First-principles data

At the vdW-DF-cx level, Sb₂Ga₂S₅Se (C2, No. 5) shows a mean atomic volume of 24.9 Å³/atom.
According to PBEsol, RbPrTe₂ (R3̄m, No. 166) has a calculated band gap of 0.00 eV.
According to r2SCAN+D3(BJ), C₁₄H₁₄N₄S₆ (P1̄, No. 2) has a calculated lowest direct band-gap energy E_dir of 0.435 eV.
According to PBEsol, NaRa₂ReO₆ (Fm3̄m, No. 225) (remark: doubtful) has a harmonic mean of the directional hole effective masses of 4.419 m_0.
At the mBEEF level, C₃H₆N₁₀O₃ (P1, No. 1) shows a harmonic mean of the directional hole effective masses of 2.036 m_0.
At the PBEsol level, V₂W₄C₃N₃ (P3m1, No. 156) shows a bulk modulus B_0 of 375 GPa.
According to HSE06+D3, Ga4Al4Te3SeS4 (P3m1) (-3% uniaxial strain along [11-20]) has an a of 7.565 Å, a c of 8.379 Å, a D_calc of 3.983 g/cm³, a mean distance to the closest neighbouring atom of 2.419 Å, a d_min(Te–first shell) of 2.581 Å and a largest Te–ligand distance in the first coordination shell of 2.607 Å.
At the PET-MAD-S 1.6 (machine-learned potential) level, Sr3Ag4Si2 (C2/m) shows a lowest zone-center optical phonon frequency (negative if imaginary) of 46.31 cm^-1.
At the r2SCAN level, Ni₃AgSb₂Bi (Cm, No. 8) (-1.5% uniaxial strain along [001]) shows a largest Ag–ligand distance in the first coordination shell of 3.322 Å and a mean transverse normal strain of 0.576 %.
According to r2SCAN+D3(BJ), ScHI2 (R3m) has a mean atomic volume of 23.7 Å³/atom.
At the r2SCAN level, BaSrGeAs₂ (P2₁, No. 4) (+1.5% biaxial strain in the (001) plane) shows an a of 7.687 Å, a lattice constant b of 9.673 Å, a c of 8.602 Å, a D_calc of 4.845 g/cm³, a mean distance to the closest neighbouring atom of 2.729 Å and a d_min(Ba–first shell) of 3.254 Å.
According to HSE06, CrNbO3 (R-3c) has a calculated band gap of 0.00 eV.
According to r2SCAN, In3Al2P3As2 (R3m) (-2.4% biaxial strain in the (0001) plane) (remark: doubtful) has an average electron effective mass of 0.11 m_0.
According to r2SCAN, Li₂Al₂SeS₃ (P1, No. 1) (P1 order with 58% unlike pairs) has a harmonic mean of the directional hole effective masses of 0.983 m_0 and an energy difference ΔE with respect to the C2 ordered configuration of 81.57 meV atom⁻¹.
At the HSE06 level, LiAgF₂ (Pmma, No. 51) shows a calculated band gap of 2.09 eV.
At the HSE06 level, Ti₄O₅ (I4/m, No. 87) (+2% biaxial strain in the (100) plane) shows a mean atomic volume of 10.1 Å³/atom.
According to PBEsol, Ti2FeIr2PdZnGa (I212121) (-1.2% uniaxial strain along [100]) has a net spin moment of 0.04 Bohr magnetons per atom.
At the LDA level, ZnCu₂GeSe₄ (I4̄, No. 82) shows a mean atomic volume of 20.8 Å³/atom. When ZnCu2GeSe4 (I-42m) is measured, the volume is 21.73 Å³/atom (diffraction).
At the rev-vdW-DF2 level, Hf2VS6 (R-3) (at 3 GPa) shows a net spin moment of 0.11 Bohr magnetons per atom.
At the PBEsol level, Na₂O (sodium monoxide) (Fd3̄m, No. 227) (+1% biaxial strain in the (111) plane) shows a calculated band gap of 1.27 eV.
At the rev-vdW-DF2 level, ZrSc₂Pt₃Zn₃ (Amm2, No. 38) shows a density of states within about 0.2 eV of the Fermi energy of 0.752 states/eV per atom.
According to r2SCAN, Rh₂CuNiAl₂ (Cmcm, No. 63) has a formation energy from the elements of -0.30 eV per atom.
According to r2SCAN+SOC, ordered GaSb₀.₂₅As₀.₇₅ (Cm, No. 8) (remark: doubtful: the gap is so narrow that the bands may be crossed or inverted) has a calculated band gap of 0.06 eV. Measurements on GaSb0.25As0.75 (alloy, F-43m) find a band gap of 1.08 eV (film, 300 K, photoemission).
According to PBEsol, Cr₄Zn₂CAs (P3̄m1, No. 164) has an elastic stiffness coefficient c13 of 126.2 GPa, an elastic stiffness coefficient c33 of 318.1 GPa, an elastic stiffness coefficient c44 of 96.03 GPa, a highest spin magnetic moment among all atomic sites of 0.306 μ_B, a Poisson's ratio (Voigt–Reuss–Hill average) of 0.273 and a longitudinal wave velocity of the polycrystalline aggregate of 6.341 km/s.